First-principles data

Task: estimate the PBE0@PBE result for a (11-20)-oriented CuPt-ordered Ga₂PAs surface (slab thickness = 5.9 Å).
Answer: calculated band gap 1.50 eV
Experimentally, bulk GaP0.5As0.5 (alloy, F-43m) has a band gap of 2.05 eV.

Q: What does MACE-MPA-0+D3(BJ) (machine-learned potential) give for monoclinic GaAlN₂ [Cm, no. 8]?
A: The volume is 10.9 Å³ per atom.

Task: estimate the PET-OMat-S (machine-learned potential) result for orthorhombic Hf₄TiCrN₆ [Cmmm, no. 65].
Answer: transverse speed of sound in a polycrystal 3.554 km/s and elastic Debye temperature 527.9 K

Task: estimate the GGA-PBEsol result for a (0001)-oriented hexagonal MoRu₃ surface [P6₃/mmc, no. 194] (slab thickness = 8.6 Å).
Answer: density of states within about 0.2 eV of the Fermi level 1.024 states/eV per atom

Task: estimate the r2SCAN meta-GGA result for the (11-20) surface of Sc2CSe [R3m] (7.6 Å film).
Answer: electron affinity 2.74 eV

Task: estimate the GGA-PBE result for a (11-20)-oriented hexagonal Rb₆PAs surface [P-6m2, no. 187] (slab thickness = 15.3 Å).
Answer: mean distance to the nearest neighbour 3.460 Å, distance between the film's outermost nuclei 13.66 Å and shortest distance between two atoms 3.330 Å

Task: estimate the DFT-LDA result for rhombohedral In₃GaS₆ [R3, no. 146].
Answer: volume 20.5 Å³ per atom

Task: estimate the GGA-PBEsol result for monoclinic RbAgHfTe₃ [P2₁/m, no. 11].
Answer: lattice constant a 9.023 Å, lattice constant b 4.165 Å, lattice constant c 10.78 Å, density 6.693 g/cm³, mean distance to the nearest neighbour 2.932 Å and β of the conventional cell 112.4 °
When it is measured, a = 8.953, b = 4.196, c = 10.817 Å (diffraction structure determination, on the paper's own axes).

Q: What does GGA-PBEsol give for a neutral missing B atom in w-BN (36-atom supercell) (remark: doubtful: the moment doesn't fit the electron count, so bands are partly filled on this k-mesh)?
A: The calculated widest gap near the Fermi level is 4.448 eV and the calculated gap between filled and empty levels is 0.000 eV.
When undoped BN (hexagonal, P63/mmc) is measured, the band gap is 6.4 eV (approximate).

Task: estimate the GGA-PBEsol result for a (10-10)-oriented trigonal CrPtTe₄ surface [P-3m1, no. 164] (slab thickness = 13.7 Å).
Answer: work function 5.04 eV

Q: What does DFT-LDA give for an atomically thin sheet of monoclinic SnGeBi₄Te₈ [C2/m, no. 12] (1-layer-thick film)?
A: The calculated band gap is 0.62 eV.

Q: What does GGA-PBEsol give for Cl substituting for O in t-ZrO₂ (1-in-16 replacement)?
A: The calculated widest gap near the Fermi level is 3.264 eV and the calculated gap between filled and empty levels is 0.081 eV.
As measured, undoped ZrO2 (tetragonal, P42/nmc) has a band gap of 5.8 eV.

Q: What does GGA-PBEsol give for Si substituting for Ge (site 1 of 2) in orthorhombic Ni₃Zn₃Ge₂ [Pmm2, no. 25] (12.5% Si doping)?
A: The density of states within about 0.4 eV of the Fermi level is 0.413 states/eV per atom.

Task: estimate the HSE06@PBE result for an atomically thin sheet of Mo₃Se₂STe₃ (remark: doubtful).
Answer: ionization potential 4.89 eV

Q: What does GGA-PBEsol give for P substituting for S (next to 2 In and 1 Sn) in rhombohedral In₄SnS₈ [R3m, no. 160] (1-in-16 replacement)?
A: The substitution energy is 2.24 eV.

Q: What does r2SCAN meta-GGA give for the (100) surface of RbAuI3 [C2/m] (11.7 Å film)?
A: The electron affinity is 4.48 eV.

Q: What does GGA-PBEsol give for the (0001) surface of corundum V2O3 [R-3c] (9.5 Å film)?
A: The mean distance to the nearest neighbour is 1.876 Å, the distance between the film's outermost nuclei is 8.315 Å and the shortest distance between two atoms is 1.770 Å.

Task: estimate the GGA-PBEsol result for a neutral W-on-Ti antisite in TiW [Pm-3m] (32-atom cell).
Answer: density of states within about 0.4 eV of the Fermi level 1.356 states/eV per atom

Q: What does r2SCAN meta-GGA give for a neutral Ti-on-Ga antisite in TiGa3 [Pm-3m] (32-atom cell)?
A: The density of states within about 0.4 eV of the Fermi level is 0.467 states/eV per atom.

Task: estimate the SevenNet-l3i5 (machine-learned potential) result for monoclinic Mg₂CdZnO₄ [Pm, no. 6].
Answer: shear modulus (Hill average) 36.37 GPa, Young's modulus (Hill average) 98.35 GPa and Poisson's ratio (Hill average) 0.352

Q: What does DFT-LDA give for cubic Cs₂NbSbO₆ [Fm-3m, no. 225]?
A: The volume is 13.3 Å³ per atom.

Task: estimate the PW91 result for tetragonal Co₂NiSi₆ [I4/mmm, no. 139] (remark: doubtful: it includes the strain energy of another functional's geometry).
Answer: energy of formation -0.43 eV per atom

Q: What does HSE06 hybrid DFT give for Ti2SnO6 [C222]?
A: The calculated band gap is 5.21 eV.

Q: What does GGA-PBEsol give for BeGePAs [R3m]?
A: The lowest optical phonon at the zone centre (negative if imaginary) is 79.57 cm⁻¹.